Simulation summary

- In5P2As3 (R3m): GFN1-xTB (tight binding) average volume per atom 27.4 A^3/atom
- S3Zr (P21/m), +1% [100] uniaxial strain: GFN1-xTB (tight binding) (remark: doubtful: it relaxed to a cell whose proportions differ from the given one's by over 8%) average volume per atom 19.1 A^3/atom
- ScY2Zn (P4/mmm): MS-B86bl average volume per atom 26.5 A^3/atom
- ordered Ba0.25Sr0.5Ca0.25Se (P2/m), -1% [100] uniaxial strain: PET-OMAD-S+D3(BJ) (machine-learned potential) average volume per atom 28.8 A^3/atom
- 8H-SZn, (11-20)-plane biaxial strain: +0.8%: MACE-MPA-0 (machine-learned potential) average volume per atom 20.4 A^3/atom [experimental value: unstrained SZn (8-layer polytype, P63mc): volume = 19.71 Å³/atom (diffraction)]
- As2BaNa4 (R-3m): HSE06 hybrid DFT average volume per atom 27.0 A^3/atom
- Cd2PbRb2Se4 (C2/m): PET-MAD-S 1.6 (machine-learned potential) average volume per atom 31.7 A^3/atom
- ordered NaCuS0.5Se0.5 (Amm2): r2SCAN meta-GGA average volume per atom 22.8 A^3/atom
- ordered LaYP0.5Sb0.5Bi (P2/m): BEEF-vdW average volume per atom 31.9 A^3/atom
- AlAuCdTe3 (Cm): HSE06 hybrid DFT average volume per atom 31.8 A^3/atom
- Mo3Si2 (P4/mbm): PET-MAD-S 1.6 (machine-learned potential) average volume per atom 14.2 A^3/atom
- Ba3Lu4O9 (R-3): r2SCAN meta-GGA average volume per atom 16.2 A^3/atom [experimental value: Ba3Lu4O9 (R3): volume = 16.24 Å³/atom (diffraction)]